Calculated properties

MgHf₂In in C2/m by r2SCAN meta-GGA => volume 21.2 Å³/atom
TaW2S4 in C2/m by DFT (PBEsol) => volume 16.0 Å³/atom
CaAl₂Si₂O₈ (CAS2) in P-3 by SevenNet-l3i5 (machine-learned potential) => volume 13.2 Å³/atom; vs experiment: CaAl2Si2O8 (P-1): volume = 12.86 Å³/atom (diffraction)
La10CuAu in I4/mmm by r2SCAN meta-GGA => volume 32.9 Å³/atom
IrPdCuGa in F-43m, under biaxial strain of +1% in the (001) plane by r2SCAN meta-GGA => volume 13.5 Å³/atom
Nb2Ni in P63/mmc by r2SCAN meta-GGA => volume 15.5 Å³/atom
InGeS₃ in C2/m by rVV10 => volume 23.5 Å³/atom
AuBiTe₂ in R-3m by PET-MAD-S 1.6 (machine-learned potential) => volume 28.7 Å³/atom